| crystal | symmetry | system | method | remark | result | observed |
|---|---|---|---|---|---|---|
| indium trichloride | - | freestanding sheet, fixed InBr3 cell | BLYP | without LO-TO splitting | highest optical phonon frequency at Γ 248 cm-1 | - |
| Nb2Mo2S5Se3 | - | freestanding sheet, isotropic in-plane strain of +3% | DFT-PBE | - | DOS near EF (about ±0.2 eV) 0.502 states/eV per atom; strain energy per atom 21.70 meV atom⁻¹; mean in-plane 2D stress (positive = tensile) 3.637 N/m | - |
| TiNbAlC | P-6m2 | P-6m2 order with 33% unlike pairs | DFT-PBEsol | - | mass density 5.366 g/cc; average nearest-neighbour interatomic distance 2.304 Å | - |
| hexagonal diamond (carbon) | - | - | SCC-DFTB (tight binding) | - | cell volume per atom 5.6 Å^3/atom | volume = 5.56 Å³/atom (diffraction) |
| Hg4Zn2Se3Te3 | Pm | +3% (100) biaxial strain | PET-OMat-S (machine-learned potential) | - | strain energy per atom 10.91 meV atom⁻¹; mean biaxial stress (tension positive) 1.821 GPa | - |
| CoAg3 | Cmmm | - | DFT-r2SCAN | - | magnetic moment per atom 0.47 μB/atom | - |
| SrCaZrTiO6 | I-4 | +2% uniaxial deformation along [100] | rigid-ion Morse (force field) | - | cell volume per atom 12.8 Å^3/atom | - |
| AgBiCr2O8 | I-4 | +5.4% shear, axes [100] and [001] | DFT-PBE | - | computed band gap 1.28 eV | - |
| Pb2HfTiO6 | Pmm2 | -1.6% (001) biaxial strain | DFT-PBE | - | cell volume per atom 14.0 Å^3/atom | - |
| AuMg3 | P-6m2 | - | DFT-PBEsol | - | heat of formation -0.21 eV atom⁻¹ | - |
| LiMg2Mn3O8 | R3m | at 15 GPa | DFT-PBEsol | - | magnetic moment per atom 0.57 μB/atom | - |
| 1T-tantalum disulphide | - | - | optB88-vdW | - | DOS near EF (about ±0.2 eV) 0.481 states/eV per atom; mean carrier speed at the Fermi energy 5.424 10⁵ m/s | - |